DFT results

crystal, method, lattice constant a [Å], observed
sulvanite NbCu3S4, HSE06+D3, 5.411, a = 5.5 Å (X-ray diffraction)